3R-tantalum disulfide by PBE+D3(BJ) => B$_{0}$ 58 GPa
ScV2N2Br in P-6m2, +1.5% uniaxial strain along [1-100] by GGA-PBEsol => ⟨ε$_{⊥}$⟩ -0.245 %
ordered Hf$_{0.2}$Ti$_{0.8}$N in I4/m, -4.5% (100) biaxial strain by GFN1-xTB (tight binding) => average volume per atom 8.9 Å³ per atom
Hf$_{2}$MoN$_{3}$ in P$\bar{3}$m1, +2.4% (0001) biaxial strain by LAK => density of states within about 0.2 eV of the Fermi energy 0.481 states/eV per atom
GeSc$_{2}$SeTe$_{3}$, freestanding sheet, biaxially strained in plane by -0.5% by rev-vdW-DF2 (remark: doubtful) => E$_{vac}$ − E$_{CBM}$ 4.86 eV
tantalum disilicide (TaSi$_{2}$) in I4/mmm by GGA-PBE => average volume per atom 14.8 Å³ per atom [measured: TaSi2 (P6422): volume = 14.47 Å³/atom (diffraction)]
Hf2SnSiO8 in I-4m2 by PET-OMat-S (machine-learned potential) => B$_{0}$ 197 GPa
wurtzite InP in P63mc, at 1.5 GPa by HSE06@PBE => computed band gap 1.29 eV [measured: InP (P63mc): band gap = 1.42 eV (nanostructure, 300 K, photoluminescence)]
platinum ditelluride (PtTe$_{2}$), freestanding sheet by optB88-vdW => ionization potential 4.81 eV
SrAl$_{4}$ in I4/mmm, +3% (110) biaxial strain by GGA-PBEsol => average volume per atom 22.7 Å³ per atom
LaCo2GeSi in I4mm, -1.5% biaxial strain in the (110) plane by GGA-PBE => average volume per atom 16.4 Å³ per atom
BiSbTe$_{3}$ in C2 by GLLB-SC (remark: doubtful) => harmonic average of the effective mass of holes over crystal directions 0.392 m_e [measured: BiSbTe3 (R-3m): hole mass = 0.14 m_e (single crystal, cyclotron mass, field normal to sample surface, p-type metallic sample, Shubnikov-de Haas oscillations)]
BiAsN$_{2}$F$_{2}$ in C2/c by PET-MAD-S 1.6+D3(BJ) (machine-learned potential) => ΔE$_{f}$ -0.73 eV atom⁻¹
CoB in Pnma by PET-OMat-S (machine-learned potential) => average volume per atom 7.8 Å³ per atom [measured: volume = 7.86 Å³/atom (diffraction)]
ordered W$_{0.5}$Mo$_{0.5}$O$_{2}$ in Cm, at 1.5 GPa by PBE+D3(BJ) => harmonic average of the effective mass of holes over crystal directions 0.453 m_e
Sn$_{5}$CdO$_{6}$ in Cm by GGA-PBE (remark: doubtful: it includes the strain energy of another functional's geometry) => ΔE$_{f}$ -1.01 eV atom⁻¹